Formula, Space group, Case, Functional, Calculated E_gap [eV], experiment
SrRuO3, Pnma, "(001) surface, 5.5 Å film", PBEsol, 0.00, "bulk SrRuO3 (Pnma): band gap = 0 eV (a metal, no gap)"
diantimony tritelluride (Sb2Te3), #166, "two-dimensional (2D) nanosheet, 2 layers", HSE06, 0.58, bulk Sb2Te3 (R-3m): band gap = 0.3 eV (300 K)
ordered Mg0.75Zn0.25O, #12, -, PBEsol, 3.22, -
ordered Zr0.5Ti0.5N, #123, "(110) face, 8.8 Å film", PBEsol, 0.00, -
t-hafnium(IV) oxide, -, -, r²SCAN, 5.29, "HfO2 (monoclinic, P21/c): band gap = 5.31 eV (powder, 300 K, diffuse reflectance)"
rutile titanium(IV) oxide, -, "(001) face, 8.9 Å film", PBE, 2.46, "bulk TiO2 (rutile, P42/mnm): band gap = 3.1 eV (nominal reported gap)"
ordered AlP0.4As0.6, #160, "(11-20) face, 8.0 Å film", HSE03, 1.75, -
ordered Zr0.5Ti0.5O2, #88, -, GW (G0W0 from PBEsol), 4.98, "Zr0.5Ti0.5O2 (alloy, Pbcn): band gap = 3.65 eV (diffuse reflectance at room temperature)"